DFT results

crystal & symmetry & case & functional & remark & result & experimental value \\
\hline
Hf2TiC3 & #139 & - & PET-MAD-S 1.6 (machine-learned potential) & - & volume 11.8 Å³ per atom & - \\
Al2PAs & #8 & substitutional gallium impurity at the aluminum site (next to 1 As and 3 P), biaxial ε_∥ = -3.6% in (11-20) ({110} in cubic indices), 1/18 substitution & r2SCAN & doubtful: it includes the strain energy of another functional's geometry & substitution energy 0.49 eV & - \\
CdCl2 & #166 & atomically thin sheet, 1 layer thick & HSE06 & - & electron affinity 3.69 eV & - \\
MgAg2 & #71 & substitutional lithium impurity at the magnesium site, 1 out of 9 & LDA & - & lattice constant a 3.159 Å; lattice constant b 3.591 Å; lattice constant c 8.710 Å; mean distance from the doped site to its 12 nearest neighbours 2.833 Å; change in volume per atom -0.632 % & - \\
CdCoTe2 & #160 & - & PBE & not the ground state & magnetic moment 0.46 μB per atom & - \\
BaSrTi2O6 & #225 & - & PET-OMAD-S (machine-learned potential) & doubtful: the cell and its end members may not have kept one structure & energy of mixing from SrTiO3 and BaTiO3 in the I4/mcm structure 6.866 meV/atom & - \\
BaSi2(110) surface & #141 & 8.3 Å thick film & PBE & - & mean distance to the nearest neighbour 2.684 Å; distance between the film's outermost nuclei 6.833 Å; shortest distance between two atoms 2.324 Å & - \\
YScInN3 & #44 & - & LDA & - & electron effective mass 0.37 electron masses & - \\
Cs2MoTlF6 & Fm-3m & (110) surface, 6.8 Å film & r2SCAN & - & ionization energy 3.52 eV & - \\
LiIn & #221 & neutral antisite lithium on the indium sublattice, 32 atoms/cell & PBE & - & density of states within about 0.4 eV of the Fermi level 0.330 states/eV per atom & - \\
AlGa2B3N3As3 & #189 & - & PBE+D3(BJ) & - & volume 15.7 Å³ per atom & - \\
Ag2PdO2(100) surface & #71 & 10.7 Å thick film & PBEsol & doubtful: it includes the strain energy of another functional's geometry & surface energy 1.34 J/m² & - \\
V2NbBC2 & #156 & - & r2SCAN & - & formation energy -0.54 eV per atom & - \\
GeBiScTe4 & - & atomically thin sheet & LDA & doubtful & ionization energy 5.86 eV & - \\
Bi2O2S(100) surface & #139 & 5.7 Å thick film & PBE & - & work function 4.25 eV & - \\
TiCd(100) surface & #129 & 8.6 Å thick film & PBE & - & density of states within about 0.2 eV of the Fermi level 1.062 states/eV per atom & - \\
K2PtCl6-type Rb2WCl6(111) surface & - & 17.0 Å thick film & PBE & - & work function 3.75 eV & - \\
tetragonal rutile SnO2 & - & substitutional chlorine impurity at the oxygen site, biaxial ε_∥ = -0.8% on (001), doping level 1/16 & MACE-MPA-0 (machine-learned potential) & - & substitution energy 3.86 eV & - \\
WMo3S3Te5 & Cm & neutral Mo vacancy (site 1 of 3), 24-atom cell, from the pure elements & r²SCAN+rVV10 & - & formation energy 3.95 eV & - \\
W2MoSi6(001) surface & #21 & 19.8 Å thick film & revPBE & doubtful: it includes the strain energy of another functional's geometry & surface energy 1.85 J/m² & - \\
B20 RhSi(001) surface & - & 4.7 Å thick film & HSE06 & - & calculated band gap 0.00 eV & - \\
zinc-blende GaN & - & - & WC & - & calculated smallest direct gap 1.812 eV & band gap = 3.3 eV (zincblende, 0 K, direct) \\
InGaN2 & #122 & - & PBEsol & - & calculated band gap 0.38 eV & In0.5Ga0.5N (alloy, wurtzite, P63mc): band gap = 1.75 eV (film, 295 K, optical absorption) \\
BAlN2 & Pmn21 & (010) surface, 15.1 Å film & PBEsol & - & surface energy 5.66 J/m² & - \\